DFT results

BrClHNa3 (P21/m, #11) / r2SCAN+rVV10 / nearest-neighbour Na–H distance: 2.15 angstrom / nearest-neighbour Na–Cl distance: 2.71 angstrom / nearest-neighbour Na–Br distance: 2.91 angstrom
B2RuTb (Pnma, #62) / r2SCAN / imaginary part of the interband dielectric function at 0.5 eV: 40 / imaginary part of the interband dielectric function at 0.75 eV: 22 / imaginary part of the interband dielectric function at 1 eV: 18 / imaginary part of the interband dielectric function at 1.25 eV: 20 / imaginary part of the interband dielectric function at 1.5 eV: 23 / imaginary part of the interband dielectric function at 2 eV: 24
InS4SnZn (Imma, #74) / r2SCAN / 3d orbital population per Zn atom (occupied states): 10 / occupied Zn 3d band center relative to the Fermi level: -7.94 eV / 5s orbital population per In atom (occupied states): 0.9 / occupied In 5s band center relative to the Fermi level: -7.71 eV / 5p orbital population per In atom (occupied states): 1.5 / 5s orbital population per Sn atom (occupied states): 1.6
CaNiZn2 (Cmcm) / r2SCAN / average QTAIM atomic volume of Ca: 14.5 Å^3 / average QTAIM atomic volume of Ni: 17.6 Å^3 / average QTAIM atomic volume of Zn: 19.8 Å^3
CaSbTi (P4/nmm, #129) / r2SCAN / density of states at the Fermi energy: 0.15 per eV per atom
IrScYZn (F-43m, #216), Mössbauer hyperfine parameters of 193Ir / r2SCAN / isomer shift (IS) at the Ir site relative to Ir metal: 1.76 mm/s / Ir quadrupole splitting: 0.00 mm/s
H4Mn7O24P6 (P-1, #2) / r2SCAN+U / volume per atom: 11.1 Å^3/atom; vs experiment: volume = 11.02 Å³/atom (298 K, diffraction)
Bi2Ca2Pd (C2/m, #12) / r2SCAN+rVV10 / worst-axis resistivity scaling figure of merit ρ_0 × λ: 66.5 ×10⁻¹⁶ Ω m²
Ti5Re24 (I-43m) / r2SCAN / K_0: 330 GPa
AuIn2Ti (P4/mmm, #123) / r2SCAN / total DOS at the Fermi energy calculated with SOC: 0.53 per eV per atom
Pm2ScRhO6 (P21/c) / r2SCAN / electron band mass: 1.20 mₑ
Cd3Tl2Sb3 (C2/m) / r2SCAN+rVV10 / elastic tensor component C44: 21.5 GPa / elastic tensor component C55: 7.3 GPa / elastic tensor component C66: 19.4 GPa / elastic tensor component C15: -1.5 GPa / elastic tensor component C25: 3.0 GPa / elastic tensor component C35: 0.1 GPa
platinic oxide (R-3m, #166) / r2SCAN+rVV10 / average QTAIM charge of Pt: 1.60 e / average QTAIM charge of O: -0.80 e
As2Cs2Sn (Ibam, #72) / r2SCAN+rVV10 / calculated derivative of the smallest direct gap with respect to ln V: -3.98 eV / bulk modulus of elasticity: 19.4 GPa
BC3F5K (P21/c, #14) / HSE06 / calculated band gap: 5.19 eV
KLaO6RaW (F-43m, #216) / r2SCAN / electron band mass: 0.70 mₑ
OSc4Sn (C2/c, #15) / r2SCAN / elastic tensor component C11: 142 GPa / elastic tensor component C12: 65.5 GPa / elastic tensor component C13: 25.8 GPa / elastic tensor component C22: 139 GPa / elastic tensor component C23: 81.9 GPa / elastic tensor component C33: 122 GPa
Ce2SnZn5 (Cmcm, #63) / r2SCAN / λ_dip (reflectance): 460 nm / reflectance at the dip: 47 %
EuTmCuS3 (Cmcm) / r2SCAN shifted to the HSE06 gap / index of refraction for a-polarized light (589 nm): 2.46 / refractive index at 589 nm for light polarized along b: 2.49 / c-axis refractive index at 589 nm: 2.52
GaLaNiRhSb (P4/nmm, #129) / r2SCAN / 5d-projected local density of states at the Fermi level per eV per lanthanum atom: 0.74 / 4f-projected local density of states at the Fermi level per eV per lanthanum atom: 0.072 / 3d-projected local density of states at the Fermi level per eV per nickel atom: 0.46 / 4d-projected local density of states at the Fermi level per eV per rhodium atom: 0.78 / 4s-projected local density of states at the Fermi level per eV per gallium atom: 0.024 / 4p-projected local density of states at the Fermi level per eV per gallium atom: 0.41
ErZnTl (P63/mmc) / r2SCAN / average QTAIM charge of Er: 1.51 e / average QTAIM charge of Zn: -0.27 e / average QTAIM charge of Tl: -1.23 e
Se6Sr5Y (C2/m, #12) / r2SCAN+rVV10 / imaginary part of the interband dielectric function at 3 eV: 0.09 / imaginary part of the interband dielectric function at 5 eV: 5.3
AgO8W2Y (P-1, #2) / r2SCAN / E_hull: 51 meV/atom / E_coh per atom: 6.23 eV atom⁻¹ / ρ: 7.45 g/cm^3 / formation energy per atom including spin-orbit coupling: -2.412 eV atom⁻¹
Cl10ORu2Tl4 (I4/mmm, #139) / r2SCAN+rVV10 shifted to the HSE06 gap / static refractive index n(0): 2.28 / electronic contribution to the dielectric constant: 5.19 / n(589 nm): 2.49 / long-wavelength birefringence: 0.410 / optical anisotropy Δn (589 nm): 0.774 / direct absorption onset at α = 1 μm⁻¹: 1.85 eV
Cu2H3KO10S2 (C2/m, #12) / r2SCAN / modulus of rigidity: 31.6 GPa / Young's modulus E: 79.5 GPa / negative ratio of transverse to axial strain: 0.26 / ρ: 3.44 g/cm^3 / bulk modulus of elasticity: 51.9 GPa / elastic anisotropy index Aᵁ: 0.77
Rh4PdPt2 (R-3m) / r2SCAN / K_0: 249 GPa
Ir2Y3 (R-3, #148) / r2SCAN / L*: 79 / CIE a*: -1 / CIELAB b*: 2 / C*: 2
Ce2NaRb3Te6 (C2/m, #12) / r2SCAN+rVV10 / average QTAIM atomic volume of Rb: 30.2 Å^3 / average QTAIM atomic volume of Na: 10.5 Å^3 / average QTAIM atomic volume of Ce: 21.6 Å^3 / average QTAIM atomic volume of Te: 52.6 Å^3
Al5Hf2Pd2Ti (P4/mbm, #127) / r2SCAN / 5d-projected local density of states at the Fermi level per eV per hafnium atom: 0.75 / 3d-projected local density of states at the Fermi level per eV per titanium atom: 1.06 / 4d-projected local density of states at the Fermi level per eV per palladium atom: 0.20 / 3p-projected local density of states at the Fermi level per eV per aluminum atom: 0.20
Au3Cu2In3Pd (P-62m, #189) / r2SCAN / real part of the dielectric function at 633 nm: -15 / ε″(633 nm): 11
RaNiAtO6 (C2) / r2SCAN+U / nearest-neighbour Ni–O distance: 1.87 angstrom / nearest-neighbour At–O distance: 1.97 angstrom / nearest-neighbour Ra–O distance: 2.75 angstrom
Ga2LaMg2 (P4/mmm, #123) / r2SCAN / absorption cross section per unit volume of a small sphere in water from 400 to 700 nm: 21 μm²/μm³ / absorption cross section per unit volume of a small sphere in water from 700 to 1350 nm: 4.9 μm²/μm³